PdCrO2 (C2/m) by AM05 -> density of states within about 0.4 eV of the Fermi energy 0.356 states/eV per atom, maximum atom-resolved spin moment 2.520 Bohr magnetons; vs experiment: PdCrO2 (R-3m): ordered moment 2.2 μB (for Cr, at 2 K, by neutron diffraction, on a single crystal)